Relaxed structures from a DFT study of interstitial Co in CaF2 (Fm-3m)

They can include metastable forms and reference structures, such as a clean host or a free molecule. Learned potentials proposed many of the starting structures, and made any amorphous part.

A periodic cell (Ca20CoF40, charge -1, net moment 2 μB), relaxed in HSE06:
61
Lattice="-2.7192 5.4383 8.1575 8.1575 5.4383 2.7192 -8.1575 5.4383 -2.7192" pbc="T T T"
F -6.884 6.669 -1.422
F -4.22 6.786 -1.328
Ca -2.736 2.651 -0.063
Ca -5.444 5.389 -0.007
Ca -3.067 8.285 0.143
F -4.08 4.04 1.321
F -1.343 4.029 1.305
F -6.857 6.74 1.326
F 1.403 3.86 1.364
F 3.965 4.098 1.368
F 1.305 6.529 1.412
F -4.245 6.797 1.405
F -1.616 6.868 1.423
F -1.565 9.58 1.372
F 1.456 9.52 1.457
F -4.27 9.575 1.482
Ca -0.058 8.107 2.516
Ca -2.755 5.406 2.648
Ca -0.022 2.609 2.653
Ca 2.663 5.419 2.734
Ca -2.768 10.875 2.749
Ca -5.552 8.108 2.776
F -9.477 9.515 3.844
F -1.358 4.059 3.918
F -4.104 12.233 3.94
F 1.294 4.017 4.046
F -1.359 6.738 4.033
F 1.333 6.786 4.049
F 4.047 6.776 4.005
F 6.744 6.762 4.049
F -1.375 9.45 4.019
F -1.366 12.192 4.037
F -4.103 6.744 4.06
F -6.869 9.435 4.066
F -4.106 9.448 4.085
F 1.352 9.453 4.067
Ca -2.67 13.635 5.25
Ca 0.004 5.415 5.362
Ca -2.72 8.032 5.383
Ca 2.696 8.116 5.394
Ca -5.444 10.778 5.427
Ca 0.007 10.759 5.373
F -1.288 9.312 6.721
F 4.065 9.509 6.72
F -1.217 11.999 6.741
F -4.108 6.651 6.774
F -1.386 6.681 6.763
F 1.356 6.704 6.764
F -4.018 9.256 6.768
F 1.358 9.421 6.793
F -6.786 9.469 6.765
F 1.356 12.15 6.764
Co -3.934 12.472 7.205
Ca -0.004 8 8.115
Ca -2.554 10.54 8.115
Ca 2.659 10.828 8.13
Ca -0.2 13.513 8.117
Ca -2.764 16.077 8.099
F -2.595 13.63 8.179
F 3.919 9.484 9.431
F 1.282 12.215 9.464

A periodic cell (Ca20CoF40, charge -2, net moment 1 μB), relaxed in HSE06 with forces of up to 0.13 eV/Å left:
61
Lattice="-2.7192 5.4383 8.1575 8.1575 5.4383 2.7192 -8.1575 5.4383 -2.7192" pbc="T T T"
F -3.987 4.086 -1.277
F -7.061 6.847 -1.331
Co -4.14 7.841 -1.145
Ca -5.405 5.555 -0.174
Ca -2.686 2.779 0.038
Ca -2.396 8.182 0.25
F 1.396 4.1 1.334
F 1.443 6.822 1.344
F -1.313 4.128 1.393
F -4.043 4.172 1.391
F -6.734 6.84 1.368
F 1.352 9.437 1.441
F -3.988 9.621 1.433
F 4.18 4.419 1.458
F -1.166 6.769 1.478
F -1.222 9.664 1.498
F -3.89 6.877 1.615
Ca 0.033 2.782 2.746
Ca 2.743 5.501 2.732
Ca -5.357 8.198 2.688
Ca -2.656 5.46 2.78
Ca 0.07 8.188 2.811
Ca -2.707 10.963 2.77
F 1.382 6.832 4.033
F -9.544 9.407 3.998
F -6.684 9.477 4.002
F -1.327 4.105 4.1
F 1.386 4.136 4.074
F -1.329 6.846 4.081
F 4.058 6.883 4.104
F -4.059 9.597 4.094
F -1.336 9.571 4.115
F 1.399 9.577 4.106
F -4.07 12.299 4.102
F -1.318 12.285 4.126
F -4.048 6.838 4.182
F 6.703 6.892 4.159
Ca -2.791 8.259 5.419
Ca 2.762 8.267 5.438
Ca -10.736 10.862 5.423
F -8.178 10.961 5.392
Ca 0.016 5.418 5.538
Ca 0.072 10.933 5.46
Ca -5.627 11.061 5.508
Ca -2.73 13.586 5.459
F 1.407 6.886 6.543
F -1.558 6.794 6.587
F -1.374 9.554 6.739
F -4.065 9.58 6.825
F 1.361 9.581 6.805
F 4.12 9.571 6.834
F -1.221 12.24 6.821
F 1.445 12.276 6.799
F -4.099 6.844 6.883
F -3.848 12.259 6.877
Ca -0.158 7.969 7.924
Ca -2.618 10.887 8.169
Ca 2.75 10.931 8.201
Ca 0.067 13.739 8.165
F 1.382 12.387 9.521
F 4.169 9.575 9.579

A periodic cell (Ca20CoF40, charge -3), relaxed in HSE06 with forces of up to 0.11 eV/Å left:
61
Lattice="-2.7192 5.4383 8.1575 8.1575 5.4383 2.7192 -8.1575 5.4383 -2.7192" pbc="T T T"
F -4 4.022 -1.299
F -7.046 6.873 -1.326
Co -3.944 7.868 -1.194
Ca -5.286 5.677 -0.206
Ca -2.693 2.785 0.038
Ca -2.427 8.072 0.241
F 1.463 6.822 1.33
F -1.348 4.093 1.412
F 1.276 4.109 1.376
F -4.04 4.166 1.407
F -6.749 6.86 1.382
F 4.13 6.882 1.394
F 1.349 9.439 1.426
F -3.998 9.659 1.386
F -1.13 6.712 1.526
F -1.231 9.633 1.504
F -3.921 6.885 1.707
Ca 2.733 5.452 2.713
Ca -5.366 8.223 2.702
Ca 0.024 2.773 2.763
Ca -2.654 5.457 2.786
Ca 0.085 8.197 2.805
Ca -2.709 10.941 2.757
F 1.385 6.81 4.015
F -9.568 9.411 4
F -6.687 9.487 4.004
F -4.016 9.55 4.049
F -1.324 4.115 4.115
F 1.366 4.14 4.101
F -1.327 6.855 4.109
F 4.06 6.879 4.091
F -1.326 9.577 4.125
F 1.387 9.563 4.09
F -4.062 12.292 4.073
F -1.333 12.289 4.127
F -4.037 6.806 4.243
F 6.708 6.873 4.168
Ca -2.784 8.257 5.435
Ca 2.754 8.26 5.414
Ca 0.088 10.94 5.445
F -8.191 10.954 5.371
Ca -2.75 13.602 5.448
Ca -10.728 10.864 5.453
Ca 0.013 5.441 5.584
Ca -5.651 11.154 5.596
F 1.378 6.925 6.538
F -1.548 6.836 6.632
F 1.398 9.606 6.709
F -4.045 9.568 6.833
F -1.358 9.58 6.753
F 4.134 9.561 6.827
F -1.172 12.252 6.818
F 1.468 12.287 6.812
F -4.094 6.846 6.911
F -3.752 12.253 6.855
Ca -0.137 8.03 7.995
Ca -2.627 10.883 8.173
Ca 2.734 10.886 8.213
Ca 0.077 13.743 8.173
F 1.132 9.803 9.298
F 4.145 9.619 9.598

A periodic cell (Ca20CoF40, charge +4, net moment 1 μB), relaxed in HSE06:
61
Lattice="-2.7192 5.4383 8.1575 8.1575 5.4383 2.7192 -8.1575 5.4383 -2.7192" pbc="T T T"
F -6.677 6.751 -1.533
Ca -5.34 5.417 -0.096
Ca -2.722 2.723 -0.021
Ca -2.72 8.163 -0.018
Ca -0.055 5.36 0.108
F -6.713 6.531 1.193
F -4.064 4.062 1.282
F -3.998 6.754 1.289
F 1.308 6.813 1.25
F -4.222 9.517 1.273
F 1.409 4.073 1.427
F -1.392 6.736 1.353
F -1.457 9.465 1.361
F -1.331 4.002 1.518
F -7.013 8.916 1.535
F 1.236 9.57 1.498
Ca 0.146 2.537 2.371
Ca -2.761 5.433 2.636
Ca 2.772 5.524 2.573
Ca -5.138 8.04 2.603
Ca -2.845 10.789 2.61
Co -8.146 8.146 2.688
Ca -0.109 8.067 2.686
Ca 8.054 5.468 2.78
F -7.283 9.276 3.78
F 1.298 6.502 4.021
F 4.07 6.779 3.972
F 1.383 9.18 4.041
F -4.272 9.523 4.048
F -1.472 9.551 4.038
F -4.176 6.777 4.086
F -1.498 6.75 4.079
F -3.882 12.242 4.076
F 6.745 6.736 4.189
F -9.612 9.793 4.212
F -0.877 12.463 4.323
F -1.088 3.863 4.58
Ca 0.141 10.473 5.259
Ca 2.823 8.086 5.381
Ca -2.823 8.232 5.461
Ca -5.308 10.977 5.513
Ca -3.011 13.728 5.522
Ca -0.144 5.837 5.583
F 1.106 12.437 6.258
F -6.751 9.59 6.644
F -1.126 12.839 6.568
F -4.097 6.822 6.837
F 1.471 6.76 6.802
F -1.382 7.139 6.798
F 4.179 9.547 6.755
F 1.498 9.561 6.762
F -1.301 9.817 6.818
F -3.929 12.248 6.85
F -6.699 12.296 6.762
F -4.072 9.544 6.868
Ca 0.108 8.251 8.155
Ca 2.757 10.89 8.201
Ca -0.152 13.79 8.459
F 1.326 12.323 9.319
F 1.388 9.587 9.486
F 3.994 9.57 9.55

A periodic cell (Ca20CoF40, charge +5), relaxed in HSE06:
61
Lattice="-2.7192 5.4383 8.1575 8.1575 5.4383 2.7192 -8.1575 5.4383 -2.7192" pbc="T T T"
F -6.729 6.777 -1.271
Ca -5.333 5.368 -0.122
Ca -2.703 2.718 -0.006
Ca -2.703 8.157 -0.006
Ca -0.072 5.367 0.11
F -4.066 4.08 1.273
F -4.192 6.783 1.307
F 1.324 6.777 1.259
F -4.192 9.53 1.307
F 1.324 9.537 1.259
F 1.429 4.098 1.448
F -1.423 6.795 1.357
F -1.423 9.518 1.357
F -1.389 4.092 1.484
F -7.038 7.05 1.615
F -7.038 9.263 1.615
Ca 0.037 2.718 2.409
Ca -2.818 5.507 2.624
Ca 2.824 5.508 2.597
Ca -0.068 8.157 2.642
Ca -2.818 10.806 2.624
Co -8.141 8.157 2.713
Ca -5.118 8.157 2.734
Ca 8.085 5.508 2.828
F -9.244 9.263 3.811
F -7.043 9.263 3.817
F 1.377 6.768 3.981
F 4.091 6.795 3.993
F 1.376 9.545 3.981
F -3.968 12.215 4.02
F -4.157 6.777 4.125
F -1.434 6.768 4.072
F -4.157 9.537 4.125
F -1.434 9.545 4.072
F 6.768 6.783 4.203
F -1.082 3.825 4.329
F -1.081 12.488 4.329
Ca 2.807 8.157 5.347
Ca 0.017 5.819 5.432
Ca 0.017 10.494 5.432
Ca -3.007 13.595 5.411
Ca -2.774 8.157 5.517
Ca -5.306 10.946 5.521
F -1.086 12.488 6.53
F 1.115 12.488 6.535
F -6.735 9.531 6.662
F 4.19 9.536 6.739
F 1.468 6.768 6.792
F 1.467 9.545 6.792
F -6.702 12.233 6.788
F -3.932 12.221 6.838
F -4.058 6.795 6.872
F -1.343 6.769 6.883
F -4.058 9.518 6.872
F -1.344 9.546 6.883
Ca 0.101 8.157 8.223
Ca 2.851 10.806 8.24
Ca -0.004 13.595 8.456
F 1.422 12.221 9.381
F 1.456 9.518 9.507
F 4.225 9.53 9.557

A periodic cell (Ca20CoF40, charge +5, net moment 2 μB), relaxed in HSE06:
61
Lattice="-2.7192 5.4383 8.1575 8.1575 5.4383 2.7192 -8.1575 5.4383 -2.7192" pbc="T T T"
F -4.053 6.832 -1.299
F -6.787 6.768 -1.241
Ca -2.747 2.764 -0.049
Ca -5.418 5.426 -0.04
Ca -2.7 8.173 0.006
Ca -0.116 5.308 0.098
Ca -0.057 10.836 0.101
F 1.325 6.739 1.16
F -4.127 4.168 1.301
F 1.32 9.484 1.281
F -4.169 9.628 1.286
F -1.453 6.768 1.356
F -4.248 6.87 1.381
F -1.426 9.521 1.405
F -1.449 4.083 1.471
F 1.355 4.086 1.515
F -7.384 6.94 1.628
F -7.023 9.223 1.751
Ca -0.063 2.663 2.433
Ca -2.83 11.046 2.466
Ca 2.811 5.519 2.567
Ca -0.027 8.03 2.567
Ca -2.84 5.517 2.663
Co -8.088 8.164 2.719
Ca -4.992 8.346 2.838
F -6.89 7.519 3.848
F 1.418 6.792 3.922
F 4.032 6.929 3.921
F -8.699 9.386 3.851
F 1.181 9.528 3.949
F -6.16 9.948 3.889
F -4.272 12.147 3.935
F 6.766 6.833 4.001
F -1.592 9.132 4.05
F -3.436 9.534 4.148
F -1.616 11.866 4.09
F -1.338 6.522 4.151
F -4.114 6.825 4.176
F -1.151 3.436 4.354
Ca 2.712 8.295 5.333
Ca -0.234 10.498 5.344
Ca -3.046 13.365 5.269
Ca 0.294 5.844 5.555
Ca -5.417 11.002 5.604
Ca -2.702 7.862 5.694
F -1.026 12.538 6.389
F 4.179 9.493 6.732
F 1.398 9.918 6.705
F 1.363 7.23 6.834
F -4.088 9.441 6.778
F -6.797 9.576 6.773
F -4.096 6.672 6.899
F -1.413 9.445 6.897
F -3.944 12.164 6.865
F -1.296 6.626 6.968
Ca 2.859 10.762 8.211
Ca 0.025 8.211 8.296
Ca 0.042 13.614 8.468
F 1.437 12.214 9.358
F 4.307 9.409 9.505
F 1.459 9.521 9.5

A periodic cell (Ca20CoF40, charge +3), relaxed in HSE06:
61
Lattice="-2.7192 5.4383 8.1575 8.1575 5.4383 2.7192 -8.1575 5.4383 -2.7192" pbc="T T T"
F -6.699 6.763 -1.521
Ca -5.329 5.394 -0.107
Ca -2.719 2.724 -0.019
Ca -2.719 8.159 -0.02
Ca -0.043 5.38 0.082
F -6.666 6.513 1.172
F -4.056 4.052 1.296
F -3.979 6.749 1.296
F 1.319 6.8 1.274
F -4.187 9.517 1.281
F 1.401 4.08 1.405
F -1.37 6.749 1.352
F -1.439 9.475 1.362
F -1.332 4.016 1.487
F -6.983 8.952 1.513
F 1.26 9.558 1.484
Ca 0.136 2.559 2.443
Ca 2.759 5.503 2.601
Ca -5.199 8.032 2.597
Ca -2.828 10.795 2.632
Ca -2.741 5.432 2.654
Ca -0.076 8.079 2.692
Co -8.157 8.159 2.699
Ca 8.052 5.486 2.785
F -7.264 9.324 3.828
F 1.311 6.537 4.034
F 4.07 6.779 3.99
F -1.455 9.547 4.032
F -4.152 6.777 4.09
F -1.475 6.772 4.068
F 1.381 9.211 4.054
F -4.251 9.518 4.05
F -3.906 12.242 4.07
F 6.73 6.756 4.18
F -9.653 9.804 4.225
F -0.894 12.432 4.289
F -1.134 3.903 4.542
Ca 0.14 10.562 5.266
Ca 2.802 8.093 5.391
Ca -2.8 8.228 5.447
Ca -5.328 10.966 5.49
Ca -2.958 13.729 5.524
Ca -0.14 5.756 5.573
F 1.135 12.416 6.295
F -1.172 12.803 6.605
F 4.153 9.544 6.748
F -6.728 9.563 6.656
F -4.102 6.831 6.823
F 1.456 6.772 6.805
F -1.382 7.108 6.785
F -4.068 9.541 6.848
F 1.474 9.547 6.771
F -1.312 9.781 6.805
F -3.968 12.243 6.838
F -6.718 12.285 6.757
Ca 0.077 8.239 8.146
Ca 2.741 10.888 8.181
Ca -0.136 13.763 8.395
F 1.333 12.303 9.353
F 1.369 9.573 9.487
F 3.977 9.573 9.543

A periodic cell (Ca20CoF40, charge +3, net moment 2 μB), relaxed in HSE06 with forces of up to 0.11 eV/Å left:
61
Lattice="-2.7192 5.4383 8.1575 8.1575 5.4383 2.7192 -8.1575 5.4383 -2.7192" pbc="T T T"
F -6.739 6.759 -1.368
Ca -2.727 2.714 -0.009
Ca -5.395 5.41 -0.013
Ca -2.723 8.163 0.008
Ca -0.06 5.395 0.079
F -4.072 4.047 1.318
F -4.057 6.744 1.345
F 1.32 6.787 1.272
F -4.207 9.485 1.34
F -1.376 4.055 1.392
F 1.394 4.089 1.413
F -1.38 6.775 1.373
F -1.412 9.492 1.357
F 1.315 9.538 1.382
F -6.826 6.786 1.466
F -7.085 9.181 1.503
Ca 0.023 2.667 2.418
Ca 2.764 5.476 2.65
Co -8.145 8.142 2.638
Ca -2.81 10.799 2.643
Ca -2.723 5.429 2.71
Ca 8.119 5.45 2.722
Ca -5.206 8.024 2.738
Ca -0.053 8.156 2.688
F -7.144 9.167 3.807
F 1.341 6.676 4.023
F 4.072 6.764 4.044
F 1.384 9.417 4.044
F -9.544 9.584 4.037
F 6.755 6.742 4.134
F -4.033 6.774 4.134
F -1.404 6.886 4.076
F -4.213 9.526 4.104
F -1.419 9.632 4.082
F -3.944 12.239 4.067
F -1.309 4.064 4.229
F -1.052 12.541 4.231
Ca 2.762 8.096 5.39
Ca 0.113 10.597 5.441
Ca -2.944 13.74 5.444
Ca -0.114 5.709 5.461
Ca -2.756 8.216 5.488
Ca -5.327 10.968 5.528
F -1.03 12.605 6.536
F 4.052 9.546 6.742
F -6.762 9.574 6.695
F 1.356 12.198 6.7
F 1.428 6.657 6.805
F -4.086 6.825 6.825
F -1.376 6.928 6.84
F 1.41 9.397 6.804
F -4.074 9.544 6.843
F -6.734 12.261 6.812
F -3.931 12.271 6.834
F -1.349 9.659 6.858
Ca 0.062 8.155 8.194
Ca 2.713 10.892 8.168
Ca -0.03 13.645 8.396
F 1.365 9.543 9.514
F 4.025 9.566 9.537
F 1.354 12.266 9.495

A periodic cell (Ca20CoF40, charge +3, net moment 4 μB), relaxed in HSE06 with forces of up to 0.12 eV/Å left:
61
Lattice="-2.7192 5.4383 8.1575 8.1575 5.4383 2.7192 -8.1575 5.4383 -2.7192" pbc="T T T"
F -6.754 6.776 -1.366
F -4.012 6.839 -1.334
Ca -2.77 2.718 -0.031
Ca -5.407 5.423 -0.041
Ca -2.716 8.207 0.009
Ca -0.076 5.408 0.087
F -4.095 4.08 1.302
F -4.123 6.8 1.331
F 1.294 6.796 1.293
F 1.369 4.101 1.365
F 4.062 4.125 1.366
F -1.425 6.804 1.366
F -6.888 6.864 1.399
F -6.818 9.247 1.413
F -1.373 9.532 1.377
F 1.301 9.545 1.434
F -4.063 9.564 1.36
F -1.413 4.1 1.455
Ca 0.013 2.702 2.393
Co -7.978 7.951 2.554
Ca -2.802 5.482 2.656
Ca 2.732 5.46 2.688
Ca 8.101 5.46 2.738
Ca -0.065 8.111 2.703
Ca -5.13 8.189 2.724
Ca -2.712 10.891 2.707
F -7.159 9.175 3.801
F 4.069 6.787 4.049
F -1.432 6.69 4.084
F 1.327 6.713 4.068
F -4.096 6.822 4.11
F 6.753 6.808 4.069
F -1.432 9.437 4.085
F 1.382 9.446 4.056
F -9.608 9.643 4.129
F -4.16 9.59 4.136
F -1.101 12.224 4.132
F -3.969 12.281 4.093
F -1.044 3.758 4.376
Ca 2.776 8.112 5.407
Ca 0.02 10.503 5.417
Ca -0.079 5.646 5.52
Ca -2.784 8.164 5.511
Ca -5.331 10.981 5.541
Ca -2.903 13.719 5.5
F 1.315 12.225 6.518
F -1.057 12.606 6.527
F -6.792 9.588 6.686
F 1.428 6.681 6.829
F -4.118 6.805 6.815
F -1.362 6.94 6.836
F 1.414 9.432 6.808
F 4.15 9.566 6.765
F -4.097 9.536 6.871
F -1.391 9.639 6.854
F -3.941 12.27 6.852
Ca 0.059 8.163 8.208
Ca 2.702 10.894 8.164
Ca -0.107 13.693 8.386
F 1.312 12.281 9.432
F 3.996 9.564 9.525

A periodic cell (Ca20CoF40, charge -3, net moment 2 μB), relaxed in HSE06:
61
Lattice="-2.7192 5.4383 8.1575 8.1575 5.4383 2.7192 -8.1575 5.4383 -2.7192" pbc="T T T"
F -7.057 6.796 -1.243
Ca -5.638 5.186 -0.223
Ca -2.683 2.761 0.023
Co -4.103 6.876 -0.022
Ca -2.436 8.429 0.154
F 1.573 6.65 1.163
F -4.095 4.038 1.339
F 1.359 4.005 1.343
F -1.354 4.218 1.337
F -1.039 6.849 1.254
F 1.206 9.195 1.289
F -4.079 9.775 1.302
F -1.183 9.891 1.392
F -6.956 6.94 1.49
Ca 2.728 5.484 2.647
Ca -2.755 5.683 2.554
F -2.677 8.143 2.603
Ca -5.255 8.196 2.57
Ca -2.749 10.92 2.747
Ca -0.038 2.799 2.761
Ca -0.212 8.214 2.803
F -6.717 9.436 3.945
F -9.532 9.479 3.931
F -1.36 4.124 4.039
F 1.377 4.192 4.036
F 1.324 6.881 3.968
F -4.102 12.331 4.028
F -4.156 6.811 4.145
F 4.016 6.875 4.058
F 1.27 9.536 4.077
F -1.415 12.273 4.073
F -1.311 6.728 4.163
F 6.67 6.99 4.163
F -4.143 9.682 4.153
F -1.346 9.652 4.197
Ca -2.759 8.222 5.328
Ca -2.736 13.636 5.342
Ca 2.728 8.228 5.395
Ca 0.048 5.454 5.507
F -8.169 10.949 5.512
Ca 0.038 10.936 5.489
Ca -5.599 10.951 5.539
F 1.44 6.873 6.673
F -1.393 6.962 6.7
F 4.096 9.6 6.742
F -3.934 12.266 6.706
F -1.314 12.296 6.712
F -4.009 6.832 6.835
F -6.739 9.334 6.784
F -4.051 9.532 6.788
F 1.386 9.523 6.787
F -1.307 9.558 6.811
F 1.373 12.211 6.859
Ca -2.501 5.491 8.062
Ca -2.647 10.879 8.076
Ca 0.047 13.643 8.069
Ca 2.731 10.897 8.158
Ca 0.048 8.018 8.263
F 1.377 9.641 9.453
F 4.183 9.62 9.469
F 1.477 12.245 9.542

A periodic cell (Ca20CoF40, net moment 1 μB), relaxed in HSE06:
61
Lattice="-2.7192 5.4383 8.1575 8.1575 5.4383 2.7192 -8.1575 5.4383 -2.7192" pbc="T T T"
F -6.8 6.803 -1.424
Ca -5.408 5.401 -0.058
Ca -2.723 2.719 -0.019
Ca -2.722 8.156 -0.019
F -6.685 6.661 1.227
F -4.074 4.062 1.326
F -1.355 4.086 1.274
F 1.363 4.088 1.333
F -4.045 6.791 1.309
F -1.351 6.809 1.324
F 1.35 6.787 1.347
F -4.089 9.507 1.347
F 4.064 4.065 1.357
F 4.068 6.788 1.408
F -1.375 9.526 1.357
F 1.356 9.511 1.385
Ca 0 2.73 2.615
Ca 2.714 5.424 2.714
Ca -2.744 5.468 2.656
Ca 8.122 5.473 2.739
Ca -5.373 8.083 2.7
Co -8.161 8.157 2.7
Ca -0.008 8.158 2.701
Ca -2.729 10.873 2.71
F -1.467 4.205 3.931
F -1.37 6.868 4.045
F -6.839 9.465 4.043
F 1.332 4.034 4.06
F -4.041 6.792 4.066
F 1.349 6.759 4.055
F 4.07 6.783 4.083
F 6.767 6.81 4.082
F 1.374 9.442 4.07
F -4.098 9.519 4.054
F -1.363 9.557 4.063
F -4.067 12.233 4.065
F -1.325 12.287 4.076
F -9.636 9.652 4.173
Ca -0.081 5.515 5.418
Ca 2.719 8.132 5.419
Ca -2.726 8.182 5.419
Ca 0.075 10.799 5.42
Ca -5.435 10.878 5.41
Ca -2.791 13.668 5.42
F -4.089 6.813 6.793
F 1.357 6.756 6.775
F -1.381 6.872 6.767
F 1.364 9.445 6.794
F -6.774 9.504 6.755
F -4.076 9.53 6.755
F 4.035 9.521 6.771
F -1.355 9.554 6.783
F -6.789 12.226 6.763
F -4.075 12.244 6.771
F -1.339 12.279 6.779
F 1.461 12.109 6.907
Ca 0.002 8.155 8.137
Ca -2.721 10.889 8.124
Ca 2.737 10.847 8.182
Ca -0.006 13.583 8.223
F 4.038 9.523 9.529

A periodic cell (Ca20CoF40, net moment 3 μB), relaxed in HSE06:
61
Lattice="-2.7192 5.4383 8.1575 8.1575 5.4383 2.7192 -8.1575 5.4383 -2.7192" pbc="T T T"
F -6.797 6.794 -1.409
Ca -2.722 2.718 -0.019
Ca -5.412 5.414 -0.039
Ca -2.723 8.157 -0.019
F -4.076 4.074 1.347
F -1.364 4.078 1.324
F 1.359 4.083 1.308
F -6.708 6.697 1.258
F -4.044 6.796 1.329
F -1.353 6.796 1.339
F -4.058 9.51 1.336
F -1.359 9.514 1.343
F 1.354 6.792 1.372
F 1.352 9.52 1.37
Ca 0.009 2.712 2.601
Ca -2.725 5.449 2.686
Ca 2.724 5.439 2.699
Ca 8.125 5.461 2.719
Ca -5.355 8.137 2.693
Co -8.161 8.157 2.699
Ca -0.008 8.153 2.7
Ca -2.73 10.869 2.694
F -1.42 4.14 4.02
F 1.413 4.092 3.997
F 6.778 6.803 4.039
F -1.393 12.193 3.996
F -4.052 6.79 4.066
F -1.363 6.825 4.055
F 1.356 6.791 4.067
F 4.077 6.796 4.059
F -4.07 9.512 4.054
F -1.357 9.507 4.055
F 1.367 9.469 4.058
F -9.613 9.616 4.142
F -6.771 9.559 4.123
F -4.094 12.239 4.065
Ca -0.026 5.527 5.43
Ca 2.718 8.143 5.416
Ca -2.724 8.171 5.423
Ca 0.02 10.786 5.408
Ca -5.434 10.883 5.425
Ca -2.809 13.614 5.426
F -4.087 6.801 6.771
F -1.374 6.845 6.78
F 1.351 6.807 6.783
F -6.784 9.51 6.799
F -4.084 9.517 6.779
F -1.362 9.522 6.771
F 1.356 9.489 6.783
F 4.045 9.523 6.772
F -6.804 12.237 6.777
F -4.106 12.241 6.783
F -1.42 12.221 6.841
F 1.414 12.173 6.819
Ca 0.002 8.161 8.138
Ca -2.73 10.874 8.139
Ca 2.719 10.864 8.152
Ca -0.015 13.601 8.236
F 1.346 9.517 9.499
F 4.037 9.517 9.509
F 1.358 12.235 9.514

A periodic cell (Ca20CoF40, charge +5), relaxed in DD-RSH-CAM:
61
Lattice="-2.7192 5.4383 8.1575 8.1575 5.4383 2.7192 -8.1575 5.4383 -2.7192" pbc="T T T"
F -6.732 6.778 -1.273
Ca -5.328 5.368 -0.122
Ca -2.703 2.718 -0.006
Ca -2.703 8.157 -0.006
Ca -0.078 5.368 0.11
F -4.065 4.08 1.273
F -4.186 6.783 1.312
F 1.327 6.778 1.26
F -4.186 9.53 1.312
F 1.327 9.536 1.26
F 1.425 4.097 1.446
F -1.423 6.795 1.356
F -1.423 9.518 1.356
F -1.385 4.092 1.477
F -7.073 7.089 1.649
F -7.074 9.225 1.649
Ca 0.033 2.718 2.405
Ca -2.819 5.507 2.619
Ca 2.83 5.507 2.597
Ca -0.073 8.157 2.644
Ca -2.819 10.806 2.619
Co -8.14 8.157 2.712
Ca -5.114 8.157 2.73
Ca 8.08 5.507 2.829
F -9.208 9.224 3.777
F -7.077 9.225 3.781
F 1.376 6.769 3.983
F 4.093 6.795 3.992
F 1.376 9.544 3.983
F -3.969 12.216 4.023
F -4.155 6.778 4.122
F -1.433 6.769 4.073
F -4.155 9.536 4.122
F -1.433 9.545 4.073
F 6.773 6.783 4.196
F -1.048 3.786 4.365
F -1.048 12.527 4.365
Ca 2.805 8.157 5.343
Ca 0.016 5.832 5.432
Ca 0.017 10.481 5.432
Ca -3.011 13.595 5.415
Ca -2.772 8.157 5.522
Ca -5.306 10.945 5.526
F -1.051 12.528 6.496
F 1.08 12.527 6.5
F -6.74 9.53 6.668
F 4.188 9.536 6.742
F 1.466 6.769 6.791
F 1.466 9.545 6.791
F -6.701 12.234 6.789
F -3.938 12.221 6.834
F -4.06 6.795 6.872
F -1.343 6.769 6.881
F -4.06 9.518 6.872
F -1.343 9.545 6.882
Ca 0.106 8.157 8.22
Ca 2.852 10.806 8.245
Ca 0 13.595 8.46
F 1.418 12.221 9.387
F 1.456 9.518 9.508
F 4.219 9.53 9.553

A periodic cell (Ca20CoF40, charge +5, net moment 4 μB), relaxed in DD-RSH-CAM:
61
Lattice="-2.7192 5.4383 8.1575 8.1575 5.4383 2.7192 -8.1575 5.4383 -2.7192" pbc="T T T"
F -6.738 6.804 -1.247
Ca -5.329 5.238 -0.244
Ca -2.702 2.723 -0.006
Ca -2.7 8.162 -0.01
Ca -0.077 5.422 0.059
Ca -0.081 0.194 0.226
F 1.329 9.507 1.232
F -4.055 4.074 1.25
F -4.129 6.749 1.335
F 1.29 6.749 1.311
F -1.466 6.804 1.35
F -4.105 9.492 1.33
F -1.393 9.548 1.332
F -1.358 4.134 1.445
F 1.462 4.122 1.394
F -6.007 6.547 1.486
F -6.869 9.05 1.656
Ca 0.073 2.825 2.427
Ca 2.828 5.456 2.643
Ca -0.079 8.139 2.628
Ca -2.781 10.805 2.619
Ca -2.764 5.437 2.68
Co -8.147 8.158 2.715
Ca -5.049 8.182 2.797
F -6.937 7.135 3.763
F 1.391 6.705 3.991
F -1.429 6.803 4.049
F 4.106 6.771 3.988
F 1.356 9.408 3.967
F -7.868 9.477 3.95
F -3.962 12.184 3.981
F -4.078 6.779 4.142
F -1.443 9.537 4.071
F -4.164 9.569 4.164
F -0.28 12.281 4.199
F 6.756 6.872 4.269
F -1.192 3.751 4.385
Ca 2.799 8.127 5.312
Ca -3.074 13.569 5.35
Ca -0.021 5.898 5.43
Ca 0.054 10.42 5.43
Ca -2.768 8.186 5.547
Ca -5.345 10.948 5.527
F -1.26 12.699 6.496
F -6.723 9.44 6.589
F 4.11 9.531 6.721
F -2.086 15.188 6.683
F 1.475 6.775 6.792
F 1.463 9.513 6.814
F -6.732 12.204 6.815
F -4.024 12.26 6.812
F -4.069 6.805 6.895
F -1.326 6.903 6.896
F -4.071 9.542 6.872
F -1.355 9.605 6.873
Ca 0.117 8.173 8.235
Ca 2.802 10.873 8.188
Ca -0.042 13.483 8.443
F 1.395 12.179 9.421
F 1.498 9.511 9.513
F 4.173 9.567 9.525
